Computed values

ordered Al0.75In0.25N (Pm-3m), uniaxial [110] strain of -3%
functional: DFT (LDA)
lowest zone-centre optic mode frequency (negative when imaginary): 141.5 cm-1

selenium (Se) (C2/m)
functional: DFT (LDA)
remark: doubtful: the k-mesh, or the interpolation on it, may be too coarse
DOS within ~0.2 eV of E_F: 0.214 states/eV per atom
mean Fermi velocity ⟨v_F⟩: 6.032 10⁵ m/s

Cd2PCl (P3m1), at the lattice parameters of Hg2PCl
functional: DFT (LDA)
computed E_g: 0.00 eV

Ti2AgAl5 (P2)
functional: DFT (r2SCAN)
d_min(Al–first shell): 2.736 Å
longest Al bond length in the first coordination shell: 2.896 Å

1T-hafnium diselenide, (0001) in-plane biaxial strain of -0.75%
functional: SevenNet-0+D3(BJ) (machine-learned potential)
lowest zone-centre optic mode frequency (negative when imaginary): 103.8 cm-1

GeZnTe2 (R-3m)
functional: DFT (r2SCAN)
DOS within ~0.2 eV of E_F: 0.270 states/eV per atom
mean Fermi velocity ⟨v_F⟩: 6.815 10⁵ m/s

Ca2ZnN2 (I4/mmm), uniaxial [110] strain of +2.4%
functional: DFT (PBE)
remark: without LO-TO splitting
highest optical phonon frequency at Γ: 661 cm-1

bismuth telluride (Bi2Te3) (R-3m)
functional: PBE+D3(BJ)
remark: doubtful: the gap is so narrow that the bands may be inverted
electron band mass: 0.08 m_0
experimental value: electron mass = 0.58 m_e (tetradymite, density-of-states)

Cs2HfWCl6 (P-3m1)
functional: DFT (PBE)
average volume per atom: 29.1 Å³ per atom

PtZrTiS6, sheet
functional: DFT (PBE)
E_f: -1.02 eV atom⁻¹

ordered In0.5Ga0.5Se0.5Te0.5 (P4/mmm)
functional: PET-OMAD-S (machine-learned potential)
VRH shear modulus G: 21.93 GPa
Hill Young's modulus E_H: 57.63 GPa
stiffness matrix element C11: 72.13 GPa
stiffness matrix element C12: 39.11 GPa
stiffness matrix element C13: 31.46 GPa
stiffness matrix element C33: 125.0 GPa

YSc2GaN4 (P4/mmm)
functional: DFT (PBE)
E_f: -1.30 eV atom⁻¹

WMoN2 (P63/mmc)
functional: DFT (PBEsol)
remark: without LO-TO splitting
highest optical phonon frequency at Γ: 586 cm-1

NaCrV2O6 (Cmm2)
functional: PBE+U
maximum local spin moment: 3.060 μB

TiSSe (R3m)
functional: PBE+D3(BJ)
mean Fermi velocity ⟨v_F⟩: 2.029 10⁵ m/s

yttrium tantalate (YTaO4) (P-4m2)
functional: DFT (PBE)
average volume per atom: 11.6 Å³ per atom
experimental value: YTaO4 (P2/c): volume = 12.22 Å³/atom (diffraction)

tetragonal perovskite PbVO3, opposite spins on successive (001) layers
functional: DFT (LDA)
computed E_g: 0.00 eV

TiNiCu (I4mm), uniaxial [110] strain of +1%
functional: PET-OMat-S (machine-learned potential)
average volume per atom: 13.0 Å³ per atom

beta-cristobalite silica (I-42d), at 5 gigapascals
functional: DFT (PBEsol)
average electronic part of the relative permittivity: 2.434
experimental value: SiO2 (phase not stated) at ambient pressure: electronic permittivity = 2.3 (from n squared)

ordered In0.625Ga0.375Se0.625S0.375 (Pm), (001) in-plane biaxial strain of +1%
functional: r2SCAN+D3(BJ)
directional harmonic mean hole mass ⟨1/m_h*⟩⁻¹: 0.279 m_0
energy difference ΔE with respect to the unstrained lattice: 1.567 meV/atom
half-trace of the in-plane stress tensor (compression negative): 0.984 GPa

ordered Sc0.75In0.25N (C2/m)
functional: HSE03
computed E_g: 1.87 eV

GeSi5 (P3m1), (0001) in-plane biaxial strain of -2%
functional: HSE06@PBE
computed lowest direct band-gap energy E_dir: 1.714 eV

T′-La2CuO4 (I4/mmm), +1.5% uniaxial strain along [100], other dimensions held
functional: PBE+D3
energy difference ΔE with respect to the unstrained lattice: 2.269 meV/atom
uniaxial stress σ (positive in tension): 3.232 GPa

Nb7V (P2/m), uniaxial [010] strain of +0.8%
functional: DFT (PBEsol)
a: 2.814 Å
b: 9.169 Å
c-axis length: 5.348 Å
mass density: 8.576 g/cm^3
average nearest-neighbour interatomic distance: 2.752 Å
d_min(Nb–first shell): 2.736 Å